First-principles data

| crystal | measured | functional | G_iso [GPa] | Young's modulus of a randomly oriented polycrystal [GPa] | isotropic transverse contraction ratio | C11 [GPa] | C12 [GPa] | C13 [GPa] |
|---|---|---|---|---|---|---|---|---|
| rutile iron difluoride | C11 = 126.5 GPa (1.5 K), C12 = 92.75 GPa (298 K), C13 = 93.04 GPa (1.5 K) | optB86b-vdW | 31.0 | 84.6 | 0.363 | 116 | 94.8 | 87.6 |
| fluorite-type plumbous fluoride | shear modulus = 22.97 GPa (fluorite, single crystal, 300 K, Hill average of single-crystal constants, ultrasonic pulse), Young's modulus = 60.6 GPa (β), Poisson's ratio = 0.333 (fluorite, 300 K, Hill average of single-crystal elastic constants, ultrasonic pulse), C11 = 88.8 GPa (cubic, single crystal, 300 K), C12 = 47.2 GPa (fluorite, single crystal) | revPBE+D3 | 21.9 | 59.1 | 0.347 | 99.0 | 47.0 | 47.0 |